Compound & Symmetry & Case & Theory & Remark & Result & expt. \\
\hline
BaSc8As5Se5 & P2/m & - & r2SCAN & - & E$_f$ -1.81 eV/atom & - \\
La$_3$Cu$_3$Sb$_4$ & I$\bar{4}$3d, cubic & carriers: holes & HSE06 & - & HSE06 hole effective mass along the lightest direction 0.59 m_0; m$_h$* in the heaviest direction (HSE06) 0.59 m_0; assured hole DOS mass m$_{dh}$ calculated with the HSE06 hybrid functional 1.49 m_0; hole Fermi surface complexity factor (HSE06) 4.0; assured N$_v$*K* for holes (HSE06) 4.0; minimum vertical separation between the two highest valence bands near the VBM (HSE06) 0.00 eV & - \\
Sr$_3$TaF$_{11}$ & Fmmm, orthorhombic & element: F, temperature: 800, vacancies: 0 & PET-MAD corrected by r2SCAN+rVV10, by classical dynamics & - & log₁₀ D*_F (800 K, perfect crystal, MD with DFT-corrected potential, value or upper limit) -5.97 cm²/s; logarithm of the fluorine ion conductivity (or its upper limit) in the pristine crystal at 800 K -1.00 log₁₀ of S/cm; Arrhenius barrier E$_{act}$ for F diffusion in the ideal crystal, by MD with a DFT-corrected force field 0.36 eV & - \\
Heusler Co2NbAl & Fm-3m & (111) surface & r2SCAN & - & surface energy per unit area 2.99 J m⁻² & - \\
MnNiGe & P-62m & (11-21) surface, slab: large & RPBE & - & DFT-RPBE adsorption energy E$_{ads}$ of H -0.46 eV & - \\
TaW$_3$N$_6$ & Pmn2$_1$, orthorhombic & (010) facet & r2SCAN & - & surface energy per unit area 1.45 J m⁻² & - \\
LuHfF$_7$ & P2$_1$/c, monoclinic & - & r2SCAN & - & V/N 14.5 Å³/atom & - \\
Ti$_{20}$Ga$_7$Sn$_8$ & C2/m, monoclinic & - & r2SCAN & - & V/N 17.7 Å³/atom & - \\
Fe2Ga3 & P-3m1 & - & r2SCAN & the magnetic order is undecided & net magnetic moment μ 0.00 μB/atom & - \\
Mo8Re4PdSb2 & I4/mmm & - & r2SCAN & - & ρ$_{calc}$ 12.56 g/cm^3; energy of cohesion 5.54 eV/atom; density of states at the Fermi energy 0.653 per eV per atom & - \\
CsIn$_2$Te$_4$ & I422, tetragonal & - & r2SCAN+rVV10, with faces that a learned potential relaxed and DFT didn't & - & energy of formation of a 5 nm nanocrystal based on surface slabs optimised with an ML potential instead of DFT -0.493 eV/atom & - \\
PtGe$_2$O$_6$ & Pbcn, orthorhombic & - & r2SCAN & - & bulk modulus B 253 GPa & - \\
Cs$_2$WO(O$_2$)F$_4$ & P$\bar{1}$, triclinic & - & r2SCAN+rVV10 & - & V/N 17.5 Å³/atom & - \\
Sc$_2$PdCu & Fm$\bar{3}$m, cubic & - & r2SCAN+rVV10 & - & V/N 17.3 Å³/atom & - \\
V$_2$SiTe$_4$ & P$\bar{1}$, triclinic & - & r2SCAN+rVV10 & - & exfoliation energy 20.9 meV/Å² & - \\
Sc$_3$HfCu$_8$ & P4/mmm, tetragonal & - & r2SCAN & - & ρ$_{calc}$ 7.67 g/cm^3; signed distance to the hull of all other phases (positive above) 3 meV per atom; energy of cohesion 4.36 eV/atom; density of states at the Fermi energy 0.34 per eV per atom & - \\
Ta$_8$Mo$_4$AsSe$_{23}$ & Cm, monoclinic & (001) facet, slab: large & RPBE & - & DFT-RPBE adsorption energy E$_{ads}$ of H -0.42 eV & - \\
CsCu3Sc12Ge3Te12 & P-62m & - & r2SCAN & - & V/N 28.4 Å³/atom & - \\
Ba$_{24}$HgHf$_5$O$_{36}$ & P$\bar{3}$, trigonal & (10$\bar{1}$1) facet & r2SCAN & - & surface energy per unit area 0.75 J m⁻² & - \\
NaBa2BiSe & P63/mmc & - & r2SCAN & - & ρ$_{calc}$ 5.31 g/cm^3; signed distance to the hull of all other phases (positive above) 77 meV per atom; energy of cohesion 3.45 eV/atom & - \\
Pt3CuAg2 & P-31m & - & r2SCAN & - & V/N 15.3 Å³/atom & - \\
GaCrO$_3$ & C2/m, monoclinic & - & r2SCAN & - & ρ$_{calc}$ 5.35 g/cm^3; signed distance to the hull of all other phases (positive above) 6 meV per atom; energy of cohesion 5.22 eV/atom & - \\
sulvanite-type Cu$_3$VSe$_4$ & - & - & r2SCANh & - & calculated minimum vertical gap between the valence and conduction bands 1.97 eV; calculated E$_g$ (with SOC) 1.60 eV; ρ$_{calc}$ 5.29 g/cm^3; signed distance to the hull of all other phases (positive above) -99 meV per atom & - \\
(NH$_4$)$_2$InCl$_5$·H$_2$O & Pnma, orthorhombic & - & r2SCAN+rVV10 & - & V/N 12.7 Å³/atom & volume 13.24 Å³/atom (diffraction) \\
Lu2TeSI2 & P21/m & - & HSE06 & - & net magnetic moment μ 0.00 μB/atom & - \\
Si$_{31}$C & I$\bar{4}$3m, cubic & - & r2SCAN & - & net magnetic moment μ 0.00 μB/atom & - \\
Ba$_3$Pu$_2$O$_7$ & Cmc2$_1$, orthorhombic & - & r2SCAN+rVV10 & - & E$_f$ -3.30 eV/atom & - \\
Ti$_2$CN & P4/nmm, tetragonal & (110) facet, slab: large & BEEF-vdW, on RPBE's structures & - & H adsorption energy (BEEF-vdW) 0.08 eV & - \\
MnCo$_3$Si$_4$ & R3, rhombohedral & - & r2SCAN & - & net magnetic moment μ 0.25 μB/atom & - \\
Li$_{32}$Hf$_{16}$AsN$_{31}$ & P3m1, trigonal & - & r2SCAN & - & V/N 10.1 Å³/atom & - \\
KHTeO$_3$ & P2$_1$/c, monoclinic & - & r2SCAN+rVV10 & - & E$_f$ -1.37 eV/atom & - \\
Ag11GaMoAs3Se16 & Pm & (010) surface & r2SCAN+rVV10 & - & surface energy per unit area 0.37 J m⁻² & - \\